First-principles data

HISS run on Al3TaCo2 (Cmmm) finished: V/N = 13.2 A^3/atom
DFT-r2SCAN run on AuAg3Pd4Sc4 (Imm2) finished: V/N = 17.6 A^3/atom
DFT-r2SCAN run on Zn3Hg3Se4Te2 (Cm), external pressure of 1.5 GPa finished: V/N = 27.2 A^3/atom
EAM (force field) run on Co2NiFeZr8 (P422) (remark: doubtful: it relaxed to a cell whose proportions differ from the given one's by over 8%) finished: V/N = 18.0 A^3/atom
DFT-PBEsol run on FeYSi2 (C2/m) finished: V/N = 15.9 A^3/atom
r2SCAN+SOC run on hexagonal La2O3 (P-3m1), -1.5% uniaxial strain along [1-100] finished: V/N = 16.4 A^3/atom; vs observed: unstrained La2O3 (Ia-3): volume 18.62 Å³/atom (diffraction)
DFT-PBEsol run on InSrNaF6 (P312), external pressure of 2.5 GPa finished: V/N = 15.2 A^3/atom
PET-MAD-S 1.6 (machine-learned potential) run on IrLaAs2 (R-3m) finished: V/N = 20.5 A^3/atom